First-principles data

WSe2 (tungsten diselenide) [P63/mmc], with the lattice vectors of WS2; PBE+D3(BJ); hole mass (harmonic mean over directions): 0.736 m_e; shear modulus (Hill average): 87.18 GPa; Young's modulus (Hill average): 212.7 GPa; elastic constant C11: 295.4 GPa; elastic constant C12: 65.09 GPa [measured: WSe2 (2H (Bernal-stacked) bilayer, P63/mmc): hole mass 0.38 m_e (few layers, 2 layers, scanning SET compressibility); WSe2 (P63/mmc): Young's modulus 258.6 GPa (monolayer)]
Cd2AsBr [P3m1], +0.5% (0001) biaxial strain; PBE; volume: 33.3 Å³/atom